Computed values

DFT-HSE06 run on Sc3Ti2N4 in R-3m finished: V/N = 11.7 Å^3/atom
v2-sregTM run on Ni9Co2As in P4/mmm, #123, under biaxial strain of -2.4% in the (001) plane finished: mean density of states in a window of roughly ±0.4 eV centred on E_F = 1.036 states/eV per atom, spin polarisation near the Fermi level = -59.82 %, max. atomic spin moment m_s = 1.866 Bohr magnetons
DFT-HSE06 run on GaIn4AsBi4 in R3m, #160 finished: calculated band gap = 0.00 eV
DFT-PBEsol run on D023 Pd3Mn, -4.5% (001) biaxial strain, out-of-plane dimension fixed finished: net magnetization = 1.07 μB/atom
vdW-DF-C09 run on GaLuO3 in Pm-3m, #221 finished: formation energy = -2.66 eV per atom
DFT-HSE06 run on Au4Ti in I4/m, #87, +1.5% uniaxial deformation along [100], cell otherwise fixed finished: mean density of states in a window of roughly ±0.2 eV centred on E_F = 0.330 states/eV per atom, total energy per atom referenced to zero strain = 2.194 meV per atom, uniaxial stress (+ tensile, − compressive) = 2.817 GPa
HSE12+SOC run on AlZn4Pd5 in P4/mmm, #123 finished: mean density of states in a window of roughly ±0.2 eV centred on E_F = 0.233 states/eV per atom
HISS run on BaEuAg2Cu2Ge4 in C222, +2% uniaxial strain along [001], other dimensions held finished: calculated band gap = 0.00 eV
MEAM (force field) run on Co2Fe5Mn in I4/mmm, #139 finished: G_H = 76.68 GPa, modulus of elasticity (Hill average) = 203.2 GPa, C11 = 233.1 GPa, C12 = 179.1 GPa, C13 = 169.1 GPa, C33 = 243.0 GPa
revTPSS run on CuCa2PbSi2O8 in P-3m1, #164 finished: mean density of states in a window of roughly ±0.4 eV centred on E_F = 0.179 states/eV per atom, spin polarisation near the Fermi level = -99.77 %, max. atomic spin moment m_s = 0.715 Bohr magnetons
DFT-PBEsol run on W8Ta2Ti in C2/m, #12 finished: formation energy = -0.08 eV per atom
DFT-r2SCAN run on MoZr2Ge2 in P4/mbm, #127, under biaxial strain of +3% in the (100) plane finished: V/N = 18.5 Å^3/atom
DFT-PBEsol run on Pd8Zr in I4/mmm, #139, at a pressure of 8 GPa finished: mean density of states in a window of roughly ±0.2 eV centred on E_F = 0.905 states/eV per atom
DFT-r2SCAN run on Cd4Mg3ZnS2Te6 in Cm, +3% shear strain between [010] and [100] finished: avg. NN distance r_NN = 2.670 Å, shortest bond length from Mg to its first coordination sphere = 2.606 Å, longest Mg–X distance (X = first-shell neighbor) = 2.825 Å
DFT-PBEsol run on In6GaAs2Sb5 in R3m finished: calculated band gap = 0.00 eV
DFT-r2SCAN run on Sn2Ca3GeF18 in R32, #155 finished: ρ = 3.650 g/cc, avg. NN distance r_NN = 1.961 Å, lattice parameter a = 8.977 Å, unit cell dimension c = 15.10 Å, avg. NN distance at the Ca site (6 neighbors) = 2.272 Å
r2SCAN+D3(BJ)+SOC run on C8H6N2O2Te4 in P-1, #2, under biaxial strain of +1.5% in the (010) plane finished: mean density of states in a window of roughly ±0.4 eV centred on E_F = 0.088 states/eV per atom
DFT (LDA) run on Ag7Mo in I4/mmm, #139 (remark: not the ground state) finished: net magnetization = 0.00 μB/atom
DFT-PBEsol run on CaCoNiGe2 in I-4m2, -2% biaxial strain in the (001) plane finished: V/N = 15.6 Å^3/atom
WC run on MoAl in Pmma finished: mean density of states in a window of roughly ±0.2 eV centred on E_F = 0.561 states/eV per atom, Fermi-surface average of v_F = 5.206 10⁵ m/s
DFT-HSE06 run on AlMo4 in I4/m, #87 (remark: without LO-TO splitting) finished: top zone-centre optical mode = 329 1/cm
MACE-MPA-0 (machine-learned potential) run on NiZrGe2 in P4/nmm, #129 finished: G_H = 71.56 GPa, modulus of elasticity (Hill average) = 178.2 GPa, C11 = 212.4 GPa, C12 = 85.18 GPa, C13 = 90.10 GPa, C33 = 127.2 GPa
MACE-MPA-0+D3(BJ) (machine-learned potential) run on silver perrhenate in I41cd, #110 (remark: without LO-TO splitting) finished: top zone-centre optical mode = 934 1/cm [measured: AgReO4 (I41/a): highest zone-centre phonon 943 cm⁻¹ (powder, Raman)]
rev-vdW-DF2 run on FeCl2F6 in R-3, #148 finished: spin polarisation near the Fermi level = 97.03 %, max. atomic spin moment m_s = 2.243 Bohr magnetons
WC run on CoLiSe2 in R-3m, #166 finished: calculated band gap = 0.42 eV
PET-OMat-S (machine-learned potential) run on GeSi7C2 in Imm2, #44 finished: wavenumber of the lowest-lying optical phonon at the Brillouin zone centre (negative if imaginary) = 76.12 1/cm
OFR2 run on Cu3Ni in Pmm2, #25, keeping the AuCu3 lattice finished: optical reflectance for 589 nm light = 65.14 %, refractive index at 589 nm = 2.065, extinction coefficient k at 589 nm = 3.782, refractive index at 193 nm = 0.954, extinction coefficient k at 193 nm = 1.526
DFT-PBEsol run on alpha-BiLi finished: V/N = 23.0 Å^3/atom
DFT-HSE06 run on Sc4CdCu2Zn in R-3m, +1.5% biaxial strain in the (0001) plane finished: V/N = 19.5 Å^3/atom
GFN1-xTB (tight binding) run on Ag9Cu in P4/m, -3% biaxial strain in the (100) plane finished: V/N = 18.2 Å^3/atom
DFT-PBEsol run on FePd2Ni in P4/mmm, #123, under biaxial strain of +2% in the (001) plane finished: atomic orbital magnetic moment (most magnetic element) = 0.070 Bohr magnetons, total energy per atom referenced to zero strain = 6.888 meV per atom, mean biaxial stress (tension positive) = 4.012 GPa
PET-OMAD-S (machine-learned potential) run on ThCr2Si2-type Pd2BaAs2 in I4/mmm, #139, at a pressure of 1.5 GPa finished: V/N = 20.3 Å^3/atom